First-principles data

optPBE-vdW predicts that Be₅CdTe₆ in P31m has a volume of 25.0 A^3/atom.
HSE06 predicts that RuPdAs in P4/nmm has a ΔE_f of -0.36 eV/atom.
r2SCAN gives CaMgSeS in Amm2 (remark: doubtful) a harmonic mean of the directional hole effective masses of 0.499 m0.
SevenNet-l3i5 (machine-learned potential) predicts that InCdVBr₆ in P312 has a ΔE_f of -0.93 eV/atom.
HSE06 predicts that NaRuF₆ in R3̄ (under biaxial strain of -1% in the (0001) plane) (remark: doubtful: it relaxed to a cell whose proportions differ from the given one's by over 8%) has a volume of 17.2 A^3/atom.
PET-MAD-S 1.6 (machine-learned potential) gives NbWRuC3 in Amm2 a volume of 10.6 A^3/atom.
r2SCAN+SOC gives Cs₃Ag₂Cl₂Br₃ in I4/mmm (uniaxially strained by -1% along [110]) an E_strain of 0.399 meV atom⁻¹ and a uniaxial stress σ (positive in tension) of -0.348 GPa.
WC gives YSc₂InN₄ in Cmmm (under biaxial strain of -0.5% in the (001) plane) a volume of 12.2 A^3/atom.
PBEsol+DMFT gives orthorhombic MoB a highest long-lived on-site d-electron moment in the paramagnetic (PM) phase of 0.056 Bohr magnetons, an instantaneous d-shell moment (maximum over sites) of 1.717 Bohr magnetons and a ratio of the quasiparticle effective mass to the band mass of 1.086.
HSE06 gives La2O3 in R-3 a theoretical bandgap energy of 4.94 eV. When La2O3 (P-3m1) is measured, the band gap is 6.0 eV (indirect, approximate).
r2SCAN predicts that AlInSbBi in Pmm2 (under biaxial strain of -2.4% in the (010) plane) (remark: doubtful: the gap is so narrow that the bands may be crossed or inverted) has a theoretical bandgap energy of 0.02 eV.
HSE06 gives HfSnO₄ in Cmmm (pressurized to 9 GPa) a theoretical minimum direct energy gap of 4.480 eV.
HSE06 gives L10 FePt in P4/mmm (+2% uniaxial strain along [100]) a net magnetization of 1.85 μB/atom. Experiment gives unstrained FePt (P4/mmm) a net moment of 1.7 μB/atom.
optB88-vdW gives Hf3NbC2N2 in Pmm2 a near-Fermi-level density of states (DOS, window half-width ≈ 0.2 eV) of 0.254 states/eV per atom.
PBEsol gives Ba₄Zn₂BiAsSb₂ in Pm a lowest zone-center optical phonon frequency (negative if imaginary) of 42.63 cm⁻¹.
r2SCAN predicts that BaLaMg₂ in P4/mmm has a ΔE_f of -0.03 eV/atom.
PBEsol+DMFT gives Mo₃AlGa₂Sb₃ in Fmm2 (under biaxial strain of -2.4% in the (100) plane) a highest long-lived on-site d-electron moment in the paramagnetic (PM) phase of 0.076 Bohr magnetons, an instantaneous d-shell moment (maximum over sites) of 1.711 Bohr magnetons and a ratio of the quasiparticle effective mass to the band mass of 1.083.
HSE06 predicts that Tl₂PdO₂ in Cmc2₁ (remark: doubtful: it relaxed to a cell whose proportions differ from the given one's by over 8%) has a ΔE_f of -0.52 eV/atom.
PET-OMat-S+D3(BJ) (machine-learned potential) predicts that alpha-N in Pa3̄ has a volume of 20.7 A^3/atom.
HISS+SOC gives Sr2CaPbTe4 in P2/m a theoretical minimum direct energy gap of 2.378 eV.
r2SCAN predicts that YZrAl4 in F-43m has a bulk modulus of 102 GPa.
r2SCAN predicts that MgNaAgSnS₄ in I4̄ (uniaxially strained by +2.4% along [001]) has a lowest zone-center optical phonon frequency (negative if imaginary) of 50.47 cm⁻¹, a one-third of the trace of the high-frequency dielectric tensor of 4.754 and an isotropically averaged refractive index n(λ → ∞) of 2.180.
GFN1-xTB (tight binding) gives B₄N₂PAs in P3m1 (pressurized to 12 GPa) a theoretical minimum direct energy gap of 0.646 eV.
r2SCAN gives Y₃Ru₂Ni in P4/mmm (under biaxial strain of +1% in the (110) plane) a lowest zone-center optical phonon frequency (negative if imaginary) of 63.35 cm⁻¹.